| Crystal | Space group | Case | Functional | Remark | Result | lab value |
|---|---|---|---|---|---|---|
| InTe-I | - | - | r2SCAN+SOC | - | average volume per atom 33.3 Å^3/atom | InTe (Fm-3m): volume 29.22 Å³/atom (diffraction) |
| C15H10O2 | P-1 | - | r2SCAN+D3(BJ) | - | computed direct band gap 1.891 eV | - |
| Cs2K2ZrSe4 | C222 | - | GAM | - | formation energy per atom -1.04 eV atom⁻¹ | - |
| Hf7AlN2 | Fm-3m | - | BLYP | - | average volume per atom 18.4 Å^3/atom | - |
| Ba3Y4O9 | R3 | - | DFT (PBEsol) | - | cell parameter a 6.046 Å; lattice parameter c 25.28 Å; D_calc 5.674 g/cc; mean distance to the closest neighbouring atom 2.293 Å; shortest Y–X distance (X in the first shell) 2.194 Å; longest Y–neighbour distance in the first coordination sphere 2.423 Å | a = 6.11, c = 25.187 Å (293 K, X-ray and neutron powder diffraction) |
| BiF3 | P63/mmc | - | DFT-LDA | - | average volume per atom 12.3 Å^3/atom | BiF3 (Fm-3m): volume 12.09 Å³/atom (295 K, diffraction) |
| UGeO4 | I41/amd | - | EV93 | doubtful | DOS within ~0.4 eV of EF 0.567 states/eV per atom; spin polarization near the Fermi level 99.36 % | - |
| La3Cd2Sn4 | C2/m | - | r2SCAN meta-GGA | - | D_calc 7.040 g/cc; mean distance to the closest neighbouring atom 2.945 Å; cell parameter a 12.25 Å; cell length b 4.743 Å; lattice parameter c 9.307 Å; β (conventional cell) 103.2 ° | - |
| Cd3STe2 | Imm2 | -2% biaxial strain in the (001) plane | WC | - | average volume per atom 30.0 Å^3/atom | - |
| Ca2RuBiO6 | C2/m | - | MS-PBEl | doubtful: it includes the strain energy of another functional's geometry | formation energy per atom -1.74 eV atom⁻¹ | - |
| TiSnPtS6 | P-31c | - | SCAN+rVV10 | - | average volume per atom 21.0 Å^3/atom | - |
| Li6UO6 | R-3m | +2% biaxial strain in the (0001) plane | PBEsol+U+SOC | - | average volume per atom 11.8 Å^3/atom | unstrained Li6UO6 (R-3m): volume 11.35 Å³/atom (diffraction) |